DFT results

Within PBE, a Ga(Zn) center in ordered Mg0.5Zn0.5O (P3m1) (1 out of 9) is found to have a lattice constant a of 3.306 Å, a lattice constant c of 5.228 Å, a mean distance from the doped site to its 4 nearest neighbours of 1.913 Å and a change in volume per atom of 0.780 %.
Si2CGe (P-4m2) was studied in PBEsol, where its lattice constant a equals 3.474 Å, its lattice constant c equals 9.912 Å, its density equals 3.908 g/cm³, its mean distance to the nearest neighbour equals 2.101 Å and its shortest distance between two atoms equals 1.979 Å.
A Bi(Ge) center in Mg2GeSiO6 (R3) (1 out of 4) was studied in PBE, where its lattice constant a equals 4.992 Å, its lattice constant c equals 13.75 Å, its mean distance from the doped site to its 6 nearest neighbours equals 2.209 Å and its change in volume per atom equals 3.636 %.
Within PBEsol, Re7B3 (P6_3mc) is found to have a lattice constant a of 7.487 Å and a lattice constant c of 4.881 Å. In the lab, it shows a = 7.5, c = 4.88 Å (hexagonal).
Within PBE+D3(BJ), TiWSe4 (P-6m2) is found to have a lattice constant a of 3.353 Å, a lattice constant c of 12.57 Å, a density of 7.426 g/cm³, a mean distance to the nearest neighbour of 2.543 Å and a mean distance from W to its 6 nearest neighbours of 2.549 Å.
Within PBE+D3(BJ), HfTiS2Se2 (Pm) is found to have a lattice constant a of 5.841 Å, a lattice constant b of 3.550 Å and a lattice constant c of 6.150 Å.
P substituting for C (site 8 of 8) in TiSiC2 (P3m1) (1 in 24) was studied in PBE, where its lattice constant a equals 3.220 Å, its lattice constant c equals 21.41 Å, its mean distance from the doped site to its 4 nearest neighbours equals 2.397 Å and its change in volume per atom equals 1.519 %.
A Sn(Hf) center (next to 6 C) in Hf2ZrC2N (P3m1) (12.5% Sn doping, +2.4% biaxial strain in the (0001) plane) was studied in PBE, where its lattice constant a equals 3.356 Å, its lattice constant c equals 7.939 Å, its mean distance from the doped site to its 6 nearest neighbours equals 2.393 Å and its change in volume per atom equals 0.129 %.
HfTa2C3 (I4/mmm) was studied in r²SCAN, where its lattice constant a equals 3.196 Å, its lattice constant c equals 13.53 Å, its density equals 13.85 g/cm³, its mean distance to the nearest neighbour equals 2.239 Å and its shortest distance between two atoms equals 2.230 Å.
Ti2N2O (Cmc21) was studied in PBE, where its lattice constant a equals 10.08 Å, its lattice constant b equals 6.052 Å and its lattice constant c equals 5.463 Å.
Within PBE, ordered FeS0.25Te0.75 (Fmm2) is found to have a lattice constant a of 7.151 Å, a lattice constant b of 7.155 Å, a lattice constant c of 13.88 Å, a density of 5.970 g/cm³, a mean distance to the nearest neighbour of 2.378 Å and a mean distance from S to its 4 nearest neighbours of 2.260 Å.
HfMoN2 (P-6m2) was studied in PBE, where its lattice constant a equals 3.638 Å, its lattice constant c equals 4.439 Å, its density equals 9.872 g/cm³, its mean distance to the nearest neighbour equals 2.100 Å and its shortest distance between two atoms equals 2.100 Å.
Within PBEsol, Bi substituting for Nb in Ba3ZrNb2O9 (P-3m1) (16.7% Bi) is found to have a lattice constant a of 5.882 Å, a lattice constant c of 7.174 Å, a mean distance from the doped site to its 6 nearest neighbours of 2.263 Å and a change in volume per atom of 3.377 %.
Within PBEsol, Pt3Sn (R-3m) is found to have a lattice constant a of 5.665 Å, a lattice constant c of 6.941 Å, a density of 18.18 g/cm³, a mean distance to the nearest neighbour of 2.833 Å and a mean distance from Sn to its 12 nearest neighbours of 2.833 Å.
Within LDA, ordered Ga0.5In0.5As (P3m1) is found to have a lattice constant a of 4.099 Å and a lattice constant c of 13.56 Å.
Ag3Pd (Pm-3m) was studied in PBE, where its lattice constant a equals 4.090 Å.
Within PBE, a P(Se) center (site 2 of 3) in a sheet of Sn3S2Se3Te (1 out of 9) is found to have a lattice constant a of 3.800 Å, a lattice constant b of 20.06 Å, a height between the outermost atoms of 3.628 Å, a mean distance from the doped site to its 3 nearest neighbours of 2.591 Å and a change in area per atom of -1.263 %.
A P(S) center in MoSSe (P-6m2) (x_P = 25%) was studied in r²SCAN+D3(BJ), where its lattice constant a equals 3.248 Å, its lattice constant c equals 12.45 Å and its change in volume per atom equals -0.888 %.
Nb5Te4 (I4/m) was studied in PBEsol, where its lattice constant a equals 10.29 Å and its lattice constant c equals 3.640 Å. Experimentally, Nb5Te4 (I4/m) has a = 10.231, c = 3.719 Å (diffraction).
Within PBEsol, NiAs-type CrTe is found to have a lattice constant a of 4.037 Å, a lattice constant c of 5.930 Å, a density of 7.126 g/cm³, a mean distance to the nearest neighbour of 2.762 Å and a shortest distance between two atoms of 2.762 Å. Experimentally, it has a = 3.989, c = 6.223 Å (NiAs type).
Within LDA, Heusler MnCo2Si (Fm-3m) is found to have a lattice constant a of 5.513 Å. Measurements on MnCo2Si (Fm-3m) find a = 5.66 Å (L2_1).
Within PBEsol, a Mg(Sn) center in ordered Si0.5Ge0.25Sn0.25 (P3m1) (x_Mg = 25%) is found to have a lattice constant a of 3.917 Å, a lattice constant c of 6.964 Å, a mean distance from the doped site to its 4 nearest neighbours of 2.562 Å and a change in volume per atom of -2.901 %.
W3Ti5Si6Ge2 (Pmm2) was studied in r²SCAN, where its lattice constant a equals 3.106 Å, its lattice constant b equals 7.958 Å and its lattice constant c equals 9.714 Å.
Within r²SCAN, Si (Pm-3m) is found to have a lattice constant a of 2.522 Å, a density of 2.906 g/cm³, a mean distance to the nearest neighbour of 2.522 Å and a mean distance from Si to its 6 nearest neighbours of 2.522 Å. As measured, Si (phase not stated) has a density of 2.33 g/cm³ (77 K).